DFT results

- As4 Ga3 In3 N2 in P3m1, No. 156: PET-MAD-S 1.6 (machine-learned potential) shear modulus (VRH average) 39.39 GPa, Young's modulus E in the Hill approximation 101.1 GPa, C11 133.7 GPa, C12 49.25 GPa, C13 44.78 GPa, C33 154.0 GPa
- NiAgCu6 in Pmm2, +2% biaxial strain in the (010) plane: r²SCAN cell parameter a 2.666 Å, cell length b 8.283 Å, unit cell dimension c 4.492 Å, mass per unit volume 9.173 g/cm3, mean nearest-neighbor separation 2.512 Å, minimum distance from Ni to its nearest neighbors 2.467 Å
- Ca1 Cu2 La1 Pb2 in P-3m1, No. 164: vdW-DF3-opt1 density of electronic states g(E) within roughly 0.2 eV on either side of the Fermi level 0.450 states/eV per atom
- C₈H₆Se₂ in P2₁/c, No. 14, under 4 GPa: MGGAC harmonic mean of the directional hole effective masses 1.619 m₀
- Br2 I1 In1 in P6₃/mmc, No. 194, using the TlBr₂I cell parameters: HSE mean nearest-neighbor separation 2.879 Å, average In-site bond length (6 nearest neighbors) 3.407 Å
- Br2 Ga1 I1 in C2/m, No. 12: DFT-LDA (remark: doubtful) harmonic mean of the directional hole effective masses 1.449 m₀
- YNbIr2Sb2 in Pmn21: GGA-PBEsol CBM effective mass 0.66 m₀
- As1 Cd2 P1 Rb2 in P3m1, No. 156: GGA-PBEsol mass per unit volume 4.157 g/cm3, mean nearest-neighbor separation 2.874 Å, cell parameter a 4.459 Å, unit cell dimension c 11.64 Å, average Cd-site bond length (3 nearest neighbors) 2.590 Å
- Al1 Ca5 In4 in P4/mmm, No. 123, using the Ca₅Mg₄Al cell parameters: HSE calculated bandgap energy 0.0 eV
- Mn3 Pd1 Sn4 Y2 in P-4m2, No. 115: PET-OMat-S (machine-learned potential) formation energy from the elements -0.2 eV/atom
- Al1 C2 Fe6 Sn1 in Fm-3m, No. 225: MACE-MPA-0 (machine-learned potential) bulk elastic modulus 201 GPa
- C₄H₁₀Cl₂N₁₀Zn in C2/c, No. 15, +3.6% (001) biaxial strain: HSE06+D3 calculated minimum vertical band gap 5.714 eV, E(ε) − E(0) 1.579 meV atom⁻¹, direction-averaged in-plane stress σip (positive for tension) 0.607 GPa
- barium zirconium oxide in I4/mcm, No. 140: HSE06+BSE refractive index at 589 nm including excitonic effects 2.237
- La3Co2NiSn3 in P-62m: SG4 volume per atom 21 Å3/atom
- Cu8AgAu in P2/m: r²SCAN cell parameter a 4.620 Å, cell length b 2.663 Å, unit cell dimension c 10.60 Å, mass per unit volume 10.47 g/cm3, mean nearest-neighbor separation 2.530 Å, lattice parameter β (conventional cell) 98.54 degrees
- dicesium manganese tetrachloride in I4/mmm, No. 139: GGA-PBEsol (remark: not the ground state) θD from elastic constants 167.6 K
- Mg2Zn2SSe3 in P-421m: r²SCAN median optical transition energy 6.496 eV
- Al1 S2 Sc4 Se1 in P2/m, No. 10: vdW-DF2 density of electronic states g(E) within roughly 0.2 eV on either side of the Fermi level 0.494 states/eV per atom
- Ge3 Ni1 Pt5 in Amm2, No. 38, under 3 GPa: GGA-PBEsol volume per atom 14 Å3/atom
- Co1 Pt7 in Fm-3m, No. 225: HSE magnetization M 0.7 μB per atom
- Fe2 Mn1 Si1 in Fm-3m, No. 225, +3% (001) biaxial strain: MACE-MPA-0 (machine-learned potential) volume per atom 11 Å3/atom; vs measured: unstrained Fe2 Mn1 Si1 (Fm-3m): volume 10.92 Å³/atom (diffraction)
- Ag1 Au1 Hg4 Zr2 in Amm2, No. 38: MACE-MPA-0 (machine-learned potential) (remark: doubtful: it relaxed to a cell whose proportions differ from the given one's by over 8%) formation energy from the elements -0.1 eV/atom
- Co1 Ta2 W2 in I4/mmm, No. 139: r2SCAN+SOC (remark: not the ground state) magnetization M 0.3 μB per atom
- As1 Mg6 Pd8 Sb1 in P2/m, No. 10: GGA-PBEsol formation energy from the elements -0.6 eV/atom
- C1 Ge4 Si1 in P3m1, No. 156: r²SCAN volume per atom 19 Å3/atom
- Ag5 Bi1 O5 in C2/m, No. 12: mBEEF density of electronic states g(E) within roughly 0.4 eV on either side of the Fermi level 0.325 states/eV per atom
- rubidium tellurate in I4/mmm, No. 139: GGA-PBEsol static εr 15
- Hf1 Se2 Te2 V1 in P3m1, No. 156: r2SCAN+D3(BJ) formation energy from the elements -0.9 eV/atom
- Ni6InSb in P4/mmm: GGA-PBEsol density of electronic states g(E) within roughly 0.2 eV on either side of the Fermi level 0.703 states/eV per atom
- CuGaO2 in Pna21, -2.4% biaxial strain in the (010) plane: GGA-PBEsol volume per atom 11 Å3/atom; vs measured: unstrained CuGaO2 (Pna21): volume 11.90 Å³/atom (293 K, diffraction)
- Cd1 Pd8 in I4/mmm, No. 139: r²SCAN density of electronic states g(E) within roughly 0.2 eV on either side of the Fermi level 1.284 states/eV per atom
- wolframite-type nickel(II) molybdate in P2/c, No. 13: PBEsol+U+SOC highest spin magnetic moment among all atomic sites 1.759 μB, maximum absolute local orbital moment 0.193 μB; vs measured: NiMoO4 (C2/m): ordered moment 1.62 μB (for Ni, 1.5 K, neutron powder diffraction)